Computed values

Experiment gives CaMg2 (P63/mmc) a volume of 28.62 Å³/atom (diffraction).
Q: What does r2SCAN-L give for hexagonal Laves phase CaMg₂?
A: The volume is 27.3 Å³/atom.

In the lab, CuRh2S4 (Fd-3m) shows a volume of 16.76 Å³/atom (diffraction).
Task: estimate the HSE06+D3 result for spinel CuRh₂S₄ in Fd-3m.
Answer: volume 16.2 Å³/atom

Task: estimate the mBJ result for SrSn₂Se₄ in Fdd2 (structure from r2SCAN with the rVV10 vdW correction) (remark: it relaxed far from the starting structure).
Answer: calculated least direct gap 1.68 eV

Experimentally, K (Im-3m) has a bulk modulus of 3.2 GPa (experimental value quoted from Kittel's table).
Q: What does PBEsol, Reuss's bound at 300 K, on the crystal relaxed again in that give for body-centered cubic potassium?
A: The bulk modulus is 3 GPa.

Task: estimate the LAK result for 1T-NiTe2 in P-3m1.
Answer: net magnetic moment 0.00 μB/atom

Experiment gives CuP2 (P21/c) a band gap of 1.55 eV (optical absorption edge at room temperature).
Task: estimate the r2SCANh result for copper diphosphide in P2₁/c.
Answer: calculated band gap 1.53 eV

Task: estimate the revTPSS result for chernovite-(Y) (yttrium arsenate).
Answer: formation energy -2.43 eV/atom

Experiment gives CoFe2O4 (Fd-3m) a Poisson's ratio of 0.307 (polycrystal, 95% dense, ultrasonic longitudinal and transverse speeds).
Task: estimate the PBE+U result for cobalt ferrite in Imma.
Answer: isotropic shear modulus 64.2 GPa, isotropic Young's modulus 171 GPa and isotropic Poisson's ratio 0.332

Task: estimate the DFT (LDA) result for spinel mercury chromium sulfide (remark: the highest of several).
Answer: LO phonon at Γ 374 cm⁻¹

When AlSb (F-43m) is measured, the longitudinal speed of sound is 4.85 km/s (298 K), the transverse speed of sound is 2.84 km/s and the Debye temperature is 292 K.
Q: What does RPBE give for zinc-blende aluminum antimonide?
A: The longitudinal speed of sound is 4.60 km/s, the transverse speed of sound is 2.69 km/s and the Debye temperature is 281 K.

Task: estimate the DFT (LDA) result for lithium metagermanate in Cmc2₁.
Answer: highest phonon at Γ with LO-TO splitting 899 cm⁻¹

Q: What does LC-ωPBE give for cubic strontium fluoride in Fm-3m (using the r²SCAN-relaxed structure)?
A: The calculated least direct gap is 14.72 eV.

Q: What does r2SCAN+D3 give for O'3-sodium nickel oxide?
A: The formation energy is -1.44 eV/atom.

In experiments on EuO (Fm-3m), the formation enthalpy is -592 kJ/mol (298 K).
Q: What does DFT-PBEsol give for europium monoxide in Fm-3m?
A: The formation energy is -2.93 eV/atom.

Task: estimate the DFT-PBE result for cobalt carbonate in R-3c.
Answer: calculated least direct gap 0.66 eV

Measurements on Cs2Hg3S4 (Ibam) find a volume of 29.19 Å³/atom (293 K, diffraction).
Q: What does DFT-r2SCAN give for Cs₂Hg₃S₄ in Ibam?
A: The volume is 30.3 Å³/atom.

Q: What does BLYP give for dolomite calcium magnesium carbonate?
A: The calculated least direct gap is 5.46 eV.

In the lab, KBr (Fm-3m) shows a band gap of 7.4 eV (rock salt, mostly low-temperature values).
Task: estimate the QSGW with the vertex result for rock-salt potassium bromide in Fm-3m (structure from r2SCAN with the rVV10 vdW correction).
Answer: calculated band gap 7.66 eV

Experiment gives GaN (P63mc) a formation enthalpy of -37.7 kcal/mol (standard heat of formation extracted from N2 equilibrium pressure curve, equilibrium N2 pressure).
Task: estimate the AM05 result for zinc-blende GaN in F-43m.
Answer: formation energy -0.51 eV/atom

Q: What does DFT-r2SCAN give for titanium oxybromide in Pmmn?
A: The cohesive energy is 5.35 eV per atom.

Task: estimate the vdW-DF3-opt2 result for niobium tin carbide MAX phase.
Answer: volume 15.8 Å³/atom

Task: estimate the QSGW with the vertex result for NaB₁₅ in Imma (HSE06-optimized structure).
Answer: calculated band gap 0.90 eV

As measured, Cu2ZnSiS4 (Pmn21) has a band gap of 3.04 eV (orthorhombic, wurtzite-derived).
Task: estimate the mBJ result for orthorhombic copper zinc silicon sulfide (using the r²SCAN-relaxed structure).
Answer: calculated band gap 2.20 eV

In experiments on Cr2SiO4 (Fddd), a = 5.701, b = 9.585, c = 11.165 Å (diffraction, on the paper's own axes).
Task: estimate the HSEsol result for chromium(II) orthosilicate in Fddd.
Answer: lattice constant a 5.631 Å, lattice constant b 9.650 Å and lattice constant c 11.065 Å